DFT results

Crystal, Space group, Case, expt., Method, Remark, Result
murdochite-type Mg₆MnO₈, -, -, -, B3LYP, -, calculated VBM–CBM gap 4.81 eV
CoPd, #51, 20 GPa, -, PBEsol, -, a-axis lattice constant 4.123 Å; lattice parameter b 2.577 Å; unit cell dimension c 4.429 Å; mass density 11.67 g cm⁻³; average nearest-neighbor distance 2.504 Å; average distance from the Pd site to its 12 nearest neighbors 2.560 Å
RuTi₃, #225, -, -, TPSS, -, magnetic moment per atom 0.67 μ_B/atom
C₃Ge₄Si, #121, +4.5% equibiaxial strain in (100), -, GFN1-xTB (tight binding), -, V/N 15.8 Å3/atom
Cr5B3, I4/mcm, at 3 GPa, Cr5B3 (I4/mcm) at ambient pressure: volume 9.91 Å³/atom (diffraction), r²SCAN-L, -, V/N 9.0 Å3/atom
GeH3Cl, Cmc21, on the lattice of SiH3Cl, -, HSE06+D3, -, electron effective mass m* 0.57 mₑ
NbTaW₂, #47, +3% equibiaxial strain in (001), -, LDA, -, electronic density of states near the Fermi level (within about 0.2 eV) 0.693 states/eV per atom; ⟨vF⟩ 6.587 10⁵ m/s
RbCdCl2Br, P4/mmm, -, -, LDA, -, calculated direct band gap 2.017 eV
Cs2NaYbCl6, Fm-3m, -1.2% biaxial strain in the (001) plane, -, rSCAN, -, electron effective mass m* 1.24 mₑ
C₂Ti₂W, #127, -, -, PBEsol, -, electronic density of states near the Fermi level (within about 0.2 eV) 0.262 states/eV per atom; G_VRH 204.4 GPa; Hill-averaged Young's modulus 496.8 GPa; second-order elastic constant C11 631.8 GPa; second-order elastic constant C12 92.90 GPa; second-order elastic constant C13 162.1 GPa
GaGeLiO₄, #82, -, -, PBEsol+D3, doubtful, hole effective mass mh* harmonically averaged over directions 4.171 mₑ
Ag₂MgSe₃SiTe, #8, -, -, PBEsol, -, V/N 25.9 Å3/atom
CdS, #160, uniaxial strain ∥ [11̄00]: +1.5%, unstrained CdS (F-43m): volume 24.81 Å³/atom (diffraction), LDA, -, V/N 23.7 Å3/atom
C4F12O5Sb2, C2/c, at 2 GPa, -, HSE06+D3(BJ), -, calculated direct band gap 6.271 eV
BeHg₄MgS₆, #8, -, -, PBEsol, -, V/N 22.6 Å3/atom
CaCuF₂O₂Sr, #63, constrained to the SrPbCuO₂F₂ lattice, -, PBEsol, -, compression modulus 68 GPa
Mo4WAl, C2/m, -1% biaxial strain in the (001) plane, -, EAM (force field), -, V/N 15.8 Å3/atom
O₅Sc₂Si, #62, -, "O5Sc2Si (monoclinic C2/c): refractive index 1.84 (single crystal, middle principal value)", r²SCAN, -, absorption edge at α = 10 μm⁻¹ 5.306 eV; reflectance at 589 nm 9.323 %; refractive index at a wavelength of 589 nm 1.879; imaginary part of the refractive index at 589 nm 0.000; refractive index at a wavelength of 193 nm 2.228; imaginary part of the refractive index at 193 nm 0.776
wurtzite BeTe, #186, -, "BeTe (zincblende, F-43m): density 5.1 g/cm³", PBEsol, -, mass density 5.136 g cm⁻³; average nearest-neighbor distance 2.427 Å; a-axis lattice constant 3.953 Å; unit cell dimension c 6.528 Å; average distance from the Be site to its 4 nearest neighbors 2.430 Å
HfS₇Sn₃Te, #6, -, -, r²SCAN+D3(BJ), -, average distance from the Hf site to its 6 nearest neighbors 2.553 Å
C₆F₄I₂, #14, -, -, r²SCAN+D3(BJ)-ATM, -, ΔEf -0.60 eV per atom
F₆ReSn, #148, -, -, SevenNet-l3i5 (machine-learned potential), -, second-order elastic constant C44 11.05 GPa; Voigt-Reuss-Hill Poisson ratio ν_VRH 0.239; longitudinal acoustic velocity (polycrystalline average) 1.579 km s⁻¹; polycrystalline transverse sound velocity 0.925 km s⁻¹; ΘD (elastic) 117.0 K
C₄Cl₃CoO₄Si, #146, uniaxial strain ∥ [112̄0]: -0.75%, -, DD-PBE0, -, calculated VBM–CBM gap 7.44 eV
β-O, -, -2% equibiaxial strain in (0001), -, HSEsol, -, electron effective mass m* 2.55 mₑ